Computed values

PW91 gives CuPt-ordered InGaP2 a volume of 24.1 A^3/atom.

When Cd (P63/mmc) at ambient pressure is measured, the volume is 21.59 Å³/atom (diffraction). MS2 predicts that hcp Cd (pressurized to 4 GPa) (remark: doubtful: the cell's symmetry or starting geometry may have kept it from a lower structure) has a volume of 19.6 A^3/atom.

In the lab, Li2Te (Fm-3m) shows a volume of 22.93 Å³/atom (diffraction). PET-OMat-S (machine-learned potential) predicts that antifluorite Li2Te has a volume of 23.0 A^3/atom.

DFT (PBE) gives Ti3AlC (space group Pm-3m) a volume of 14.6 A^3/atom.

Experimentally, ZnO (P63mc) has a volume of 11.80 Å³/atom (diffraction). rSCAN predicts that B3 ZnO has a volume of 11.8 A^3/atom.

BLYP predicts that TaNbCN (space group P3m1) has a volume of 11.8 A^3/atom.

DFT (LDA) gives CaNi2P2 (space group I4/mmm) a volume of 13.4 A^3/atom.

DFT (r2SCAN) gives InAlNSb (space group R3m) a volume of 21.6 A^3/atom.

AM05 predicts that CaGa2 (space group R-3m) has a volume of 23.9 A^3/atom.

Measurements on ZnTe (P63mc) at ambient pressure find a volume of 27.59 Å³/atom (diffraction). DFT (PBEsol) predicts that wurtzite ZnTe (pressurized to 4.5 GPa) has a volume of 25.9 A^3/atom.

Measurements on SiC (27-layer polytype, R3m) find a volume of 10.34 Å³/atom (diffraction). DFT (r2SCAN) predicts that SiC (space group Imm2) has a volume of 11.3 A^3/atom.

In experiments on NaCl (Fm-3m), the volume is 22.42 Å³/atom (295 K, diffraction). rSCAN predicts that NaCl has a volume of 21.9 A^3/atom.